crystal; symmetry; system; method; remark; result; observed
Mg2Sc; P63/mmc; -; PET-OMAD-S (machine-learned potential); -; formation enthalpy 0.03 eV atom⁻¹; -
Nb2Se8I; I422; -; DFT-r2SCAN; doubtful: it includes the strain energy of another functional's geometry; formation enthalpy -0.65 eV atom⁻¹; -
W2GeSi3; Cmmm; Nb substituting for W (next to 10 Si), 1 in 8; DFT-PBEsol; -; substitution energy E_sub -0.54 eV; -
Al5P4As; R3m; -; DFT-PBE; -; "single-crystal elastic constant C13 40.11 GPa; single-crystal elastic constant C33 158.1 GPa; single-crystal elastic constant C44 40.20 GPa; polycrystalline Poisson's ratio ν (Hill average) 0.259; empirical-model Hv 6.885 GPa; polycrystalline longitudinal sound velocity 7.354 km/s"; -
PbTiO3; I4/mcm, No. 140; -; DFT-PBEsol; -; volume per atom 12.1 A^3/atom; PbTiO3 (P4mm): volume 12.67 Å³/atom (158 K, diffraction)
(010) SnSi5 surface; Imm2, No. 44; slab thickness 11.9 Å, H-passivated; HSE06@PBE; -; electron affinity χ 3.39 eV; -
Ba2TiSnO6; Fm-3m, No. 225; Pb_Sn defect, on 1 of 4 sublattice sites; DFT-r2SCAN; -; "lattice constant a 8.169 angstrom; mean distance between the dopant and its 6 nearest neighbours 2.146 angstrom; volumetric strain based on volume per atom 1.366 %"; -
epsilon-GaTe; -; two-dimensional (2D) nanosheet, 3L; PBE+D3(BJ); -; "average nearest-neighbor distance 2.563 angstrom; thickness d from the bottommost to the topmost atom 21.55 angstrom; mean interlayer spacing ⟨d⟩ 8.278 angstrom"; -
(11-20) trigonal SrGe2 surface; -; 8.2 Å thick film; DFT (LDA); -; WF 3.73 eV; -
In3NPAs; P3m1; Si substituting for As, 1 in 9; DFT (LDA); -; mean density of states in a window of roughly ±0.4 eV centred on E_F 0.126 states/eV per atom; -
(100) FeAlF5 surface; Immm, No. 71; 3.6 Å thick film; DFT-PBEsol; -; electron affinity χ 4.74 eV; -
KFeCl3; Pnma; -; DFT (LDA); -; net magnetization 0.80 μB per atom; -
(100) Ga2AlAs2Sb surface; I-4m2, No. 119; 8.4 Å thick film; DFT-r2SCAN; -; electron affinity χ 3.97 eV; -
CoNiCuAl; I-4m2, No. 119; neutral Co_Al defect, cell size N_atoms = 32; DFT-r2SCAN; -; "mean density of states in a window of roughly ±0.4 eV centred on E_F 0.730 states/eV per atom; spin polarization near E_F -53.14 %; total magnetization of the cell 16.85 μB; maximum local spin moment 1.871 μB"; -
CrBr2; C2/m; sheet, 1 layer; DFT (LDA); not the ground state; electron affinity χ 4.76 eV; -
(110) Li3In surface; Fm-3m, No. 225; 7.0 Å thick film; DFT-r2SCAN; doubtful: it includes the strain energy of another functional's geometry; surface energy per unit area 0.67 J/m²; -
ordered BiSbSe1.5Te0.5S; Pm, No. 6; -; HSE06@PBE; -; calculated band gap 0.43 eV; -
(11-20) ordered GaP0.4As0.6 surface; R3m, No. 160; 3.9 Å thick film; DFT-r2SCAN; -; surface energy per unit area 0.60 J/m²; -
(110) cristobalite-like GeSe2 surface; I-42d, No. 122; 8.1 Å thick film; HSE06@PBE; -; electron affinity χ 4.30 eV; -
InGaO3; Cm; neutral In vacancy (4-fold site), 30-atom cell; PBE+D3; -; "calculated widest DOS gap near the Fermi level E_F 0.860 eV; calculated highest occupied to lowest unoccupied eigenvalue gap 0.201 eV"; undoped InGaO3 (β-Ga2O3 type, C2/m): band gap 3.3 eV (approximate)
PbSnSSe; R3m; (11-20) surface, 6.4 Å film; PET-OMat-S (machine-learned potential); -; surface energy per unit area 0.39 J/m²; -
(010) AlBN2 surface; Pmc21, No. 26; 20.1 Å thick film; DFT-PBE; -; calculated minimum direct band gap 2.128 eV; -
Sc2Ta2GaAs; F222; -; DFT-PBE; -; "lattice constant a 5.281 angstrom; lattice parameter b 8.914 angstrom; c lattice constant 9.313 angstrom; D_calc 9.036 g/cc; average nearest-neighbor distance 2.730 angstrom; minimum nearest-neighbour distance 2.641 angstrom"; -
(100) TiNbGe2Si2 surface; C2, No. 5; 6.4 Å thick film; DFT-PBEsol; -; surface energy per unit area 1.95 J/m²; -
CoIrGa6; Pmn21; -; MACE-MPA-0 (machine-learned potential); -; formation enthalpy -0.33 eV atom⁻¹; -
Pd4Ni2Sn2Ge; Pm, No. 6; -; TPSS; doubtful: it includes the strain energy of another functional's geometry; formation enthalpy -0.41 eV atom⁻¹; -
ordered AlAs0.5Sb0.5; R3m, No. 160; -; DFT (LDA); -; electron effective mass 0.10 m0; -
FeCo2; P-3m1; (0001) surface, 12.3 Å film; DFT-PBE; -; "average nearest-neighbor distance 2.503 angstrom; height difference between the highest and lowest nuclei in the film 10.28 angstrom; minimum nearest-neighbour distance 2.483 angstrom"; -
NbWCSi; Pmm2, No. 25; N_C defect, doped with 12.5% nitrogen; DFT-PBEsol; -; mean density of states in a window of roughly ±0.4 eV centred on E_F 0.425 states/eV per atom; -
LiMgH3; R3c, No. 161; -; DFT-PBEsol; -; volume per atom 9.2 A^3/atom; -
cubic Laves phase HfZn2; -; Nb_Hf defect, on 1 of 8 sublattice sites; vdW-DF-cx; -; mean density of states in a window of roughly ±0.4 eV centred on E_F 0.920 states/eV per atom; -
NaAg3Li4S4; P-43m, No. 215; -; DFT-PBE; -; incompressibility 47 GPa; -